Al₂FeLa₃O₉ (Cmmm), -1.6% uniaxial strain along [010] / DFT (PBEsol) / N(E) within ~0.4 eV of EF 0.216 states/eV per atom / near-EF spin polarization -79.30 % / maximum spin magnetic moment on a single atom 1.058 μB
D019 Ir₃W / DFT (PBEsol) / cell volume per atom 14 Å^3/atom [lab value: volume 14.35 Å³/atom (diffraction)]
C15H10O2 (P-1), at 1 GPa / r²SCAN+D3(BJ)-ATM / cell volume per atom 9 Å^3/atom [lab value: C15H10O2 (P-1) at ambient pressure: volume 9.78 Å³/atom (296 K, diffraction)]
AlHfPd₆ (Amm2) / MACE-MPA-0 (machine-learned potential) / cell volume per atom 16 Å^3/atom
MnFe2Pt2Ni5 (P4/mmm) / DFT (r2SCAN) / N(E) within ~0.2 eV of EF 0.921 states/eV per atom / near-EF spin polarization -56.76 % / maximum spin magnetic moment on a single atom 3.637 μB
Al₂N₄SnZn (Pm) / DFT (PBEsol) / speed of sound (shear waves, polycrystal) 4.105 km/s / Debye temperature derived from elastic moduli 596.5 K
C₆H₁₈I₂N₂Pd (C2/m) / r²SCAN+rVV10 / D_calc 2.413 g/cm^3 / average nearest-neighbor distance 1.217 Å / lattice parameter a 9.340 Å / unit cell dimension b 9.288 Å / lattice constant c 7.593 Å / lattice angle β of the conventional cell 91.88 °
ordered Ba₀.₂₅Sr₀.₇₅O₂ (Pmm2), +2.25% shear strain between [001] and [100] / DD-r²SCANH / computed bandgap 6.0 eV
KLi₄Rb₃Te₄ (I4mm) / hybrid DFT (HSE06) / computed lowest direct bandgap 3.139 eV
Mn₅Pt (Cmmm), +3.38% shear strain between [001] and [100] / mTASK / net spin moment 0.0 Bohr magnetons per atom
α-Si3N4 (P31c) / DFT (r2SCAN) / computed bandgap 5.3 eV [lab value: optical gap 5.6 eV (powder, diffuse reflectance edge)]
CGaNbTa (Pm) / DFT (PBEsol) / N(E) within ~0.2 eV of EF 0.342 states/eV per atom
Ta6W5Ru (Immm) / PET-OMat-S (machine-learned potential) / cell volume per atom 17 Å^3/atom
AlLa₂O₆Sc (R3̄) / RPA@r²SCAN / formation energy per atom -3.7 eV per atom
Pd₅TeV (P4/mmm) / OFR2 / computed bandgap 0.0 eV
AsB₅P₂Sb₂ (R3m), R3m order with 0% unlike pairs / mTASK / computed bandgap 0.6 eV
C₁₆H₂₂Br₆F₂N₂Sn (P1̄) / HSE06+D3 (remark: doubtful: two programs disagree under rVV10) / harmonic mean of the directional hole effective masses 4.720 m0
PdCo4 (C2/m) / PBEsol+DMFT / largest lasting magnetic moment of any d shell in the paramagnetic regime 1.200 μB / maximum short-time (τ = 0) d-shell moment 1.753 μB / mass enhancement factor 3.052
Ir₅Sn₂ (P4/mmm) / hybrid DFT (HSE06) / N(E) within ~0.2 eV of EF 0.654 states/eV per atom / shear modulus (VRH average) 80.40 GPa / E_VRH 213.7 GPa / elastic constant C11 306.8 GPa / elastic constant C12 159.3 GPa / elastic constant C13 181.4 GPa
silver aluminum disulfide (P4₂/m) / hybrid DFT (HSE06) / computed lowest direct bandgap 4.113 eV / shear modulus (VRH average) 4.84 GPa / E_VRH 11.66 GPa / elastic constant C11 14.13 GPa / elastic constant C12 -4.72 GPa / elastic constant C13 1.01 GPa [lab value: AgAlS2 (chalcopyrite, I-42d): band gap 3.13 eV]
Cu2NiSn (R3m), at 2.5 GPa / DFT (r2SCAN) / volume change -1.640 %
CoNi₈Pt₂ (C2/m), +0.5% biaxial strain in the (010) plane / EAM (force field) / strain energy 0.314 meV/atom / mean biaxial stress (tension positive) 0.878 GPa
Ca₂HfIr₄Nb₃ (C222), at 4 GPa / PET-OMat-S (machine-learned potential) / cell volume per atom 21 Å^3/atom
InO₃Sb (Pnma) / SevenNet-l3i5 (machine-learned potential) / formation energy per atom -1.4 eV per atom